When hexagonal gallium phosphide (ε_biax = +3.6% in the (101̄0) plane) is calculated with HSE06, the computed smallest direct gap is 2.002 eV. Experiment gives GaP (P63mc) a band gap of 2.19 eV (nanostructure, film, 10 K, photoluminescence excitation).
We ran r2SCANh on KNa₂Au₃SbAs (space group R3m, No. 160) and found that its computed band gap is 0.73 eV.
We ran PBEsol on Sb₄AlNAs₄ (space group I4̄, No. 82) (-1% [110] uniaxial strain) and found that its lowest optical phonon at the zone centre (negative if imaginary) is 49.20 cm⁻¹.
When NbCo₂Ga (space group I4/mmm, No. 139) is calculated with PBEsol, the net moment is 0.50 μB per atom. When NbCo2Ga (Fm-3m) is measured, the saturation moment per atom is 0.347 μB (at 4.2 or 5 K).
We ran r2SCAN on CsClF₆ (space group R3̄, No. 148) (ε_biax = +0.8% in the (0001) plane) and found that its computed smallest direct gap is 3.708 eV.
When HfZr2Al (space group I4/mmm) is calculated with r2SCAN, the resistivity at 300 K is 40.8 μΩ cm.
We ran PBEsol on SrMn₂Sn₂ (space group I4/mmm, No. 139) and found that its density of states within about 0.2 eV of the Fermi level is 0.485 states/eV per atom and its largest spin moment on one atom is 3.472 μB.
When SnSi4Ge2C (space group Cm) is calculated with HISS, the computed band gap is 0.00 eV.
When Ga₄BAs₅ (space group R3m, No. 160) is calculated with PBEsol, the volume is 20.8 Å³ per atom.
When δ-Pd₂Al₃ (under 3 GPa pressure) is calculated with LDA, the volume is 15.1 Å³ per atom.
When HfZn₅ (space group Cmmm, No. 65) is calculated with r2SCAN, the lattice constant a is 3.990 Å, the lattice constant b is 11.29 Å, the lattice constant c is 4.092 Å, the density is 9.108 g/cm³ and the mean distance to the nearest neighbour is 2.662 Å.
We ran AM05 on 2H-YCuO₂ (space group P6₃/mmc, No. 194) (ε_biax = +0.5% in the (0001) plane) and found that its energy relative to the unstrained cell is 0.455 meV/atom and its mean in-plane stress, positive in tension is 0.946 GPa.
When HfTiN₂S (space group I4mm, No. 107) (ε_biax = -0.5% in the (001) plane) is calculated with MS0, the energy relative to the unstrained cell is 0.892 meV/atom and the mean in-plane stress, positive in tension is -1.198 GPa.
When zinc-blende aluminum antimonide is calculated with revPBE0, the computed smallest direct gap is 2.898 eV. Experimentally, it has a smallest direct gap of 2.22 eV (300 K, optical).
When SrNi₂Si₂ (space group I4/mmm, No. 139) is calculated with PBEsol, the elastic constant C33 is 109.7 GPa, the elastic constant C44 is 65.70 GPa, the Poisson's ratio (Hill average) is 0.249, the longitudinal speed of sound in a polycrystal is 5.507 km/s, the transverse speed of sound in a polycrystal is 3.183 km/s and the elastic Debye temperature is 416.3 K.
We ran MS-PBEl on titanium monoboride (space group P2₁/m, No. 11) and found that its computed band gap is 0.00 eV. As measured, TiB (Pnma) has a band gap of 0 eV (a metal, no gap).
When Sc₃Te₂Se (space group P3̄m1, No. 164) is calculated with optB88-vdW, the density of states within about 0.2 eV of the Fermi level is 0.827 states/eV per atom.
We ran PBEsol on Mg2ZnO3 (space group Cc) (+2.4% biaxial strain in the (001) plane, other dimensions held) and found that its computed band gap is 2.13 eV.
When Ag₂SnSb (space group Fm3̄m, No. 225) is calculated with HSE06, the lowest optical phonon at the zone centre (negative if imaginary) is 67.25 cm⁻¹.
We ran PET-OMat-S (machine-learned potential) on TaZr₂ (space group Cmmm, No. 65) and found that its energy of formation is 0.16 eV per atom.
We ran r2SCAN on Ca₃CdO₄ (space group Pmmm, No. 47) and found that its longest distance from O to its first shell of neighbours is 2.399 Å.
When wurtzite cadmium sulfide (+2% [0001] uniaxial strain) is calculated with r2SCAN, the energy relative to the unstrained cell is 2.066 meV/atom and the uniaxial stress, positive in tension is 1.331 GPa.
We ran r2SCAN+D4 on AgMgZnGaS₄ (space group I4̄, No. 82) and found that its volume is 21.0 Å³ per atom.
When Cd5S4Te (space group R3m) is calculated with HSE06, the energy of formation is -0.72 eV per atom.
We ran HSE06 on LaThN₂I (space group P2₁/m, No. 11) and found that its computed smallest direct gap is 3.401 eV.
When Zr2NbNi2 (space group Immm) is calculated with HSE06, the volume is 17.1 Å³ per atom.
We ran HSE06 on Ba₂Rh₂Zn (space group R3̄m, No. 166) and found that its volume is 33.6 Å³ per atom.
When V₄InC₂As (space group P6̄m2, No. 187) is calculated with HSE12s, the computed band gap is 0.00 eV.
We ran HSE06 on CaSrNF (space group R3m, No. 160) and found that its energy of formation is -1.90 eV per atom.
When YSH (space group P6̄m2, No. 187) is calculated with HSE06+BSE, the refractive index at 589 nm with excitons is 3.006.
When HfTaZnGa (space group I4̄m2, No. 119) is calculated with r2SCAN, the computed band gap is 0.00 eV.
We ran GAM on Pd5AgTe (space group P4/mmm) and found that its volume is 18.3 Å³ per atom.